First-principles data

When AlRh [Pm-3m] is calculated with optB86b-vdW on r2SCAN geometries, the formation energy per atom is -1.07 eV per atom. When it is measured, the formation enthalpy is -212.7 kJ/mol (powder, direct synthesis calorimetry).